Calculated properties

intermetallic MgAg3 (space group Pmmm); SevenNet-0 (machine-learned potential); incompressibility 78 GPa
Ir2Rh3Al5 (space group P4/mmm); MACE-MPA-0 (machine-learned potential); lowest zone-center optical phonon frequency (negative if imaginary) 62.89 cm^-1
intermetallic Nb3Pd (space group Pm-3n); optPBE-vdW; atomic volume 17.6 Å3/atom
Ge3Si7 (space group I-4m2); r2SCAN meta-GGA (remark: without LO-TO splitting); ω_max(Γ) 503 cm^-1; vs measured: Ge3Si7 (alloy, Fd-3m): highest zone-centre phonon 499 cm⁻¹ (film, Raman)
solid hydrogen peroxide (HO); r²SCAN+D3(BJ) (remark: without LO-TO splitting); ω_max(Γ) 3353 cm^-1
BeMg3SeTe2S (space group Cm); PBEsol0 (remark: doubtful: it includes the strain energy of another functional's geometry); E_mix (ref. BeMg3SeTe3 and BeMg3SeS3, both Cm) 89.10 meV per atom
intermetallic AlYSn2 (space group I4/mmm), using the MgYSn2 cell parameters; r²SCAN+D3(BJ)+SOC; near-Fermi-level density of states (DOS, window half-width ≈ 0.2 eV) 0.390 states/eV per atom; mean Fermi speed 8.035 10⁵ m/s
CdSc3N (cadmium scandium nitride) (space group Pm-3m); DFT (PBEsol) (remark: without LO-TO splitting); ω_max(Γ) 441 cm^-1
Sr6AlFeO2 (strontium aluminum iron oxide) (space group Fm-3m), under uniaxial strain of -0.5% in the [111] direction; r2SCAN meta-GGA (remark: doubtful: the cell isn't fully relaxed); near-Fermi-level density of states (DOS, window half-width ≈ 0.2 eV) 0.500 states/eV per atom; spin polarization P close to the Fermi level -57.56 %; maximum site-projected spin moment 2.756 μB; strain energy -31.49 meV per atom; σ_uniaxial (tensile > 0) -0.418 GPa
BaCaAuP (space group F-43m); WC; me* 0.13 m₀
Mg3BiClI2 (space group Pm); LDA+SOC; lowest zone-center optical phonon frequency (negative if imaginary) 23.10 cm^-1
wurtzite magnesium selenide (space group P63mc), (11-20) biaxial strain, ε = +1.5%; BEEF-vdW; atomic volume 27.6 Å3/atom